HSE06@PBE gives Hf4ZrS2Se8 (space group P-3m1) (at 1.5 GPa) a calculated band gap of 0.90 eV.

SevenNet-0 (machine-learned potential) gives ordered PtGe0.5Si0.5 (space group Pmc2_1) (+1% biaxial strain in the (001) plane) an E_strain of 1.049 meV/atom and an average in-plane stress (tensile positive) of 1.017 GPa.

hybrid DFT (HSE06) predicts that LaYSc2O6 (space group P-3m1) has a calculated band gap of 4.92 eV.

DFT-PBEsol predicts that Al6N3PAs2 (space group Cm) (-4.5% uniaxial strain along [001], other dimensions held) has an average nearest-neighbor distance ⟨dNN⟩ of 2.011 angstrom, a shortest N–neighbor distance in the first coordination shell of 1.867 angstrom and a longest N–X distance (X = first-shell neighbor) of 2.013 angstrom.

MACE-MPA-0 (machine-learned potential) gives AgB4Ge (space group Pmmm) an atomic volume of 10.7 Å3/atom.

DFT-PBEsol gives a nanosheet of ordered As2Se1.5S1.5 (+2% uniaxial strain along a shortest lattice vector) a calculated band gap of 1.72 eV.

WC gives ReTiS2Se2 (space group P3m1) (at 1.5 GPa) a density of states N(E) averaged over approximately EF ± 0.2 eV of 0.760 states/eV per atom.

DFT-PBEsol predicts that Ti2CN (space group P4/mmm) (at 8 GPa) (remark: without LO-TO splitting) has a maximum zone-center phonon frequency (no LO-TO splitting) of 633 1/cm.

DFT (r2SCAN) predicts that TiVSi4 (space group F222) (-2% biaxial strain in the (100) plane) has a length of lattice vector a of 4.696 angstrom, a unit-cell parameter b of 7.929 angstrom, a unit-cell edge length c of 8.238 angstrom, a theoretical density of 4.572 g/cc, an average nearest-neighbor distance ⟨dNN⟩ of 2.453 angstrom and a shortest Si–neighbor distance in the first coordination shell of 2.445 angstrom.

DFT-PBEsol gives BAlNSb (space group Pmc2_1) (remark: without LO-TO splitting) a maximum zone-center phonon frequency (no LO-TO splitting) of 993 1/cm.

GLLB-SC gives BaSrTi2O6 (space group P4/mmm) a conduction-band effective mass of 0.76 m_e.

r2SCAN+D3(BJ) gives Mg3H4O5 (space group P-3m1) (+2% uniaxial strain along [1-100], other dimensions held) a directional harmonic mean hole mass ⟨1/mh*⟩⁻¹ of 1.361 m_e, an E_strain of 1.707 meV/atom and a tension-positive uniaxial stress of 4.003 GPa.

DFT (LDA) gives Hg3Bi2 (space group Pn-3m) (remark: doubtful) a density of states N(E) averaged over approximately EF ± 0.2 eV of 0.378 states/eV per atom.

When ZnO (hexagonal, P63mc) is measured, the formation enthalpy is -350.5 kJ/mol, or -1.816 eV/atom (298 K). DFT-PBE gives B1 zinc monoxide (started as rocksalt) a formation energy per atom of -1.27 eV/atom.

PBE+U predicts that TlCoO2 (space group Pna2_1) has an atomic volume of 15.9 Å3/atom.

DFT (LDA) gives MgAgP (space group P-62m) a lowest zone-center optical phonon frequency (negative if imaginary) of 71.19 1/cm.

DFT-PBE predicts that Mn2Ir4HgGe (space group R-3m) has a theoretical density of 15.91 g/cc, an average nearest-neighbor distance ⟨dNN⟩ of 2.585 angstrom, a length of lattice vector a of 4.382 angstrom, a unit-cell edge length c of 21.69 angstrom and an average Ir-site bond length (first coordination sphere) of 2.815 angstrom.

DFT-PBEsol predicts that NbCrSi (space group P-62m) has an atomic volume of 13.7 Å3/atom.

SevenNet-0 (machine-learned potential) predicts that TiSiC2 (space group P-4m2) has an atomic volume of 11.7 Å3/atom.

DFT (LDA) predicts that Co2AlPb2 (space group P-3m1) (-1% biaxial strain in the (0001) plane) has a perpendicular strain ε⊥ along the (0001) normal of 1.443 %.

DFT-PBE gives barium hexafluorostannate (space group R-3) a conduction-band effective mass of 0.80 m_e.

Measurements on Se (P3121) find a volume of 27.26 Å³/atom (diffraction). DFT-PBEsol predicts that trigonal Se (space group P3121) (remark: doubtful: it relaxed to a cell whose proportions differ from the given one's by over 8%) has an atomic volume of 24.1 Å3/atom.

r2SCAN+SOC gives TaGe (space group F-43m) a density of states N(E) averaged over approximately EF ± 0.2 eV of 0.709 states/eV per atom and an average Fermi velocity of 4.104 10⁵ m/s.

DFT (LDA) gives PbCdTe2 (space group R3m) a theoretical density of 6.239 g/cc, an average nearest-neighbor distance ⟨dNN⟩ of 2.850 angstrom, a length of lattice vector a of 4.542 angstrom, a unit-cell edge length c of 25.70 angstrom and an average Te-site bond length (first coordination sphere) of 2.889 angstrom.

PET-OMat-S+D3(BJ) (machine-learned potential) gives CdSiMoO6 (space group P312) (+3.6% uniaxial strain along [1-100]) an atomic volume of 11.5 Å3/atom.

DFT-PBE gives InGaO3 (space group R3c) (+3% biaxial strain in the (11-20) plane, other dimensions held) (remark: doubtful) a directional harmonic mean hole mass ⟨1/mh*⟩⁻¹ of 1.610 m_e and an E_strain of 19.14 meV/atom.

DFT-PBEsol gives CoNi3Si4 (space group Pm) (+1.5% biaxial strain in the (010) plane) an atomic volume of 11.8 Å3/atom.

DFT-PBEsol gives NaCl-type tin antimonide (+2.4% biaxial strain in the (001) plane, other dimensions held) a density of states N(E) averaged over approximately EF ± 0.2 eV of 0.486 states/eV per atom, an average Fermi velocity of 12.88 10⁵ m/s, an E_strain of 15.13 meV/atom and an average in-plane stress (tensile positive) of 3.298 GPa.

DFT-PBE predicts that Zr2Ni3Ga (space group P6_3/mmc) has a largest single-site spin moment (m_max) of 0.000 μB.

DFT-PBE gives ZrGeSi4N8 (space group Pm) (+1% uniaxial strain along [001]) an E_strain of 0.666 meV/atom and a tension-positive uniaxial stress of 1.811 GPa.

RPBE predicts that Ba3HfTi2O9 (space group P4mm) (-2.4% biaxial strain in the (001) plane) has a calculated direct gap Eg,dir of 2.363 eV.

revPBE predicts that TiWN2 (space group P-6m2) (at 2 GPa) has a density of states N(E) averaged over approximately EF ± 0.2 eV of 0.454 states/eV per atom and an average Fermi velocity of 2.482 10⁵ m/s.